DFT results

Task: estimate the BEEF-vdW result for Sc2CrNi9 (space group No. 123) (uniaxial [001] strain of +1.5%).
Answer: volume 12.4 Å³/atom

Experiment gives Nb3B4 (Immm) a volume of 10.97 Å³/atom (diffraction).
Task: estimate the GGA-PBEsol result for Nb3B4 (space group No. 71).
Answer: volume 10.3 Å³/atom

Task: estimate the GGA-PBEsol result for CdZnTe2 (space group No. 33) (uniaxial [001] strain of -1.2%).
Answer: volume 30.5 Å³/atom

Q: What does vdW-DF3-opt2 give for Ni2CuSn4 (space group No. 166)?
A: The volume is 18.8 Å³/atom.